Calculated properties

compound & space group & system & functional & remark & result & lab value \\
\hline
CaNi$_{3}$SiGe$_{3}$O$_{12}$ & R-3 & - & PBEsol & doubtful: the cell isn't fully relaxed & average electron effective mass 3.80 m_0 & - \\
Ta$_{4}$SnC$_{2}$As & P-6m2 & - & r²SCAN & - & DOS within ~0.2 eV of E$_{F}$ 0.376 states/eV per atom; Hill-averaged shear modulus G$_{H}$ 98.58 GPa; Hill Young's modulus E$_{H}$ 254.4 GPa; C$_{11}$ 304.0 GPa; C$_{12}$ 121.5 GPa; C$_{13}$ 165.7 GPa & - \\
Pt$_{6}$HfGe$_{4}$ & P-6m2 & - & vdW-DF-cx & - & volume per atom 16.3 Å³/atom & - \\
V5Cu & P4/mmm & on the lattice of Nb5Cu & PBEsol & - & calculated VBM–CBM gap 0.00 eV & - \\
Ba$_{2}$IrO$_{4}$ & I4/mmm & +2% biaxial strain in (001), no Poisson relaxation & HISS+SOC & - & calculated VBM–CBM gap 0.00 eV & Ba2IrO4 (I4/mmm): band gap 0.11 eV (film, 295 K, optical absorption edge) \\
KTlO & C2/m & +0.8% axial strain in the [100] direction & PBEsol & - & volume per atom 23.1 Å³/atom & unstrained KTlO (C2/m): volume 23.41 Å³/atom (diffraction) \\
Ta$_{2}$Nb$_{5}$ & I4/mmm & under biaxial strain of -1% in the (001) plane & PBEsol & - & volume per atom 17.4 Å³/atom & - \\
MgLu2SiO6 & R-3 & - & MACE-MPA-0 (machine-learned potential) & - & lowest zone-center optical phonon frequency (negative if imaginary) 91.29 cm^-1 & - \\
In$_{5}$GaN$_{3}$As$_{3}$ & P3m1 & P = 10 GPa & r²SCAN & - & volume per atom 15.7 Å³/atom & - \\
ScAu$_{6}$Zn & C2/m & atomic ordering with C2/m symmetry & HSE06 & - & calculated VBM–CBM gap 0.00 eV & - \\
hcp gold & P6$_{3}$/mmc & - & PET-OMat-S (machine-learned potential) & - & volume per atom 18.0 Å³/atom & volume 17.77 Å³/atom (diffraction) \\
TiSn$_{3}$S$_{7}$Se & R3m & -1% axial strain in the [0001] direction & GW (G0W0@HSE06) & - & calculated direct band gap 1.603 eV & - \\
In$_{5}$AlP$_{5}$Sb & Pmm2 & -1% axial strain in the [100] direction & r²SCAN & - & reciprocal of the direction-averaged inverse hole effective mass 0.353 m_0; strain energy 0.796 meV per atom; uniaxial stress (tension positive) -0.957 GPa & - \\
Li$_{3}$NbO$_{4}$ (trilithium niobate) & P2/c & - & mBJ & doubtful & reciprocal of the direction-averaged inverse hole effective mass 2.246 m_0 & - \\
Sr$_{2}$CaBr$_{6}$ & C2/m & -0.75% axial strain in the [001] direction & PET-OMAD-S+D3(BJ) (machine-learned potential) & - & volume per atom 31.3 Å³/atom & - \\
TiIrCoCu & F-43m & on the lattice of TiIrCoAl & r²SCAN & - & net magnetic moment μ 0.22 μB per atom & - \\